Crystal	Symmetry	System	Functional	Remark	Result	observed
O6SnSr2Ti	I4/m	-4.5% biaxial strain parallel to (100), zero out-of-plane strain	PBEsol	doubtful	hole mass (harmonic mean over directions) 1.650 m_e	-
CaSiO3	R-3c	-	PBE	-	volume 9 Å³ per atom	CaSiO3 (P-1): volume = 13.23 Å³/atom (diffraction)
CoFe	Imma	+0.8% equibiaxial strain in (001)	PBEsol	-	lattice constant a 2.807 Å; lattice constant b 3.980 Å; lattice constant c 7.891 Å; density 8.648 g/cm³; mean distance to the nearest neighbour 2.409 Å; shortest distance from Co to its first shell of neighbours 2.409 Å	unstrained CoFe (wairauite, Pm-3m): density = 8.23 g/cm³ (calculated from X-ray cell)
GaN5Sc3Y	R3m	-	PBE	-	density 5.129 g/cm³; mean distance to the nearest neighbour 2.259 Å; lattice constant a 3.231 Å; lattice constant c 39.04 Å; mean distance from the Ga site to its 6 nearest neighbours 2.213 Å	-